Computed values

Formula  Symmetry  Case  Method  Remark  Result  expt.
Na$_{2}$CdSiSe$_{4}$  I$\bar{4}$2m  -  r²SCAN  -  cell volume per atom 27.9 Å^3/atom  -
Hf2TiSiO8  P2/m  at 6 GPa  PBEsol  -  hole effective mass (harmonic mean over directions) 1.816 m₀  -
PbGeIn$_{2}$F$_{10}$  C2  -  DSH  -  calculated electronic band gap 6.50 eV  -
Sn7Pb2Si5  R3m  on the lattice of Sn7Ge2Si5  PBEsol  -  DOS within ~0.4 eV of E$_{F}$ 0.187 states/eV per atom  -
U$_{2}$Ru$_{2}$Ga  P4/mbm  -  PET-OMat-S (machine-learned potential)  without LO-TO splitting  highest Γ-point phonon frequency 168 cm-1  -
Rb$_{2}$LiNF$_{6}$  Fm$\bar{3}$m  -  HSE06  -  calculated direct band gap 4.345 eV  -
Cu$_{2}$GeS$_{3}$  Imm2  +3% (100) biaxial strain  HSE06  doubtful  calculated direct band gap 0.778 eV  unstrained Cu2GeS3 (Cc): band gap = 1.65 eV (powder, 295 K, quantum-efficiency edge)
AuAlTe$_{2}$  I$\bar{4}$2d  -  PET-OMat-S (machine-learned potential)  without LO-TO splitting  highest Γ-point phonon frequency 292 cm-1  -
Si$_{3}$O$_{4}$  Pbam  -  MS-PBEl  -  cell volume per atom 10.2 Å^3/atom  -
MnHgF$_{2}$  C2/m  +3% (001) biaxial strain, out-of-plane dimension fixed  r²SCAN  -  magnetic moment 0.00 Bohr magnetons per atom  -
Cu$_{2}$HgTiS$_{2}$Se$_{2}$  Fmm2  -  B3PW91  -  calculated direct band gap 1.575 eV  -
WNi$_{3}$  P4/mmm  -  MACE-MPA-0 (machine-learned potential)  -  ΔH$_{f}$ 0.04 eV/atom  -
CoIn$_{2}$Ni$_{2}$  I4mm  -  HSE12  -  magnetic moment 0.52 Bohr magnetons per atom  -
RhCu$_{3}$Al$_{3}$  R3m  -  HSE06  -  ΔH$_{f}$ -0.30 eV/atom  -
SSeTe8Zn10  C222  -  PET-OMat-S (machine-learned potential)  without LO-TO splitting  highest Γ-point phonon frequency 253 cm-1  -
NbZrB$_{2}$  Amm2  -  r²SCAN  -  ΔH$_{f}$ -0.79 eV/atom  -
SiGe$_{2}$P$_{4}$  P2$_{1}$/m  -  PBEsol  -  cell volume per atom 22.4 Å^3/atom  -
Co$_{4}$Ga  I4/m  -  LDA  -  minimum optical phonon frequency ω$_{min}$ at the Γ point (imaginary modes negative) 182.3 cm-1  -
InAl$_{3}$AsSb$_{3}$  R3m  -  SevenNet-l3i5 (machine-learned potential)  without LO-TO splitting  highest Γ-point phonon frequency 328 cm-1  -
Al$_{6}$MoO$_{12}$  R$\bar{3}$  -  HSE06  -  unit-cell edge length a 8.574 Å; c-axis lattice parameter 8.027 Å; crystal density 4.385 g/cm³; average nearest-neighbour interatomic distance 1.856 Å  -
Sn$_{3}$As$_{4}$  P$\bar{4}$3m  pressure: 2 GPa  MACE-MPA-0 (machine-learned potential)  -  cell volume per atom 27.9 Å^3/atom  -
Mg$_{5}$Pd$_{4}$Co  P4/mmm  -  rMGGAC  -  DOS within ~0.2 eV of E$_{F}$ 0.363 states/eV per atom  -
C$_{12}$H$_{12}$Cl$_{4}$N$_{2}$Pd  P$\bar{1}$  -  vdW-DF3-opt2  -  electron effective mass m* 1.01 m₀  -
Zn4TeSSe2  Cm  -2.4% uniaxial strain along [010]  r²SCAN  -  cell volume per atom 23.0 Å^3/atom  -
Sn$_{2}$LaTaO$_{6}$  R$\bar{3}$  -  PBEsol  -  B$_{0}$ 79 GPa  -
C$_{12}$H$_{9}$NOS$_{2}$  P2$_{1}$/c  pressure: 1 GPa  SCAN+rVV10  -  hole effective mass (harmonic mean over directions) 1.613 m₀  -
MgSc2Rh  P4/mmm  -  MACE-MPA-0 (machine-learned potential)  -  elastic stiffness c44 37.12 GPa; Poisson's ratio (Voigt–Reuss–Hill average) 0.334; longitudinal wave speed c$_{L}$ in a polycrystal 4.647 km s⁻¹; polycrystalline shear wave velocity 2.323 km s⁻¹; elastic Debye temperature θ$_{D}$ 285.7 K  -
LuAuOS  Cmme  -  SevenNet-0 (machine-learned potential)  -  B$_{0}$ 93 GPa  -
C$_{22}$H$_{17}$N  C2  pressure: 2 GPa  HSE06+D3  -  cell volume per atom 8.5 Å^3/atom  C22H17N (C2) at ambient pressure: volume = 9.67 Å³/atom (133 K, diffraction)
NaLi2AcP2  P-3m1  -  r²SCANh  -  calculated electronic band gap 1.63 eV  -
C4H8N12O6  P21/c  -  rVV10  -  unit-cell edge length a 7.299 Å; b 8.836 Å; c-axis lattice parameter 10.14 Å; crystal density 1.836 g/cm³; average nearest-neighbour interatomic distance 1.178 Å; interaxial angle β in the conventional cell 117.7 degrees  -
TaCo  Pm$\bar{3}$m  -  PET-OMat-S (machine-learned potential)  not the ground state  cell volume per atom 14.6 Å^3/atom  -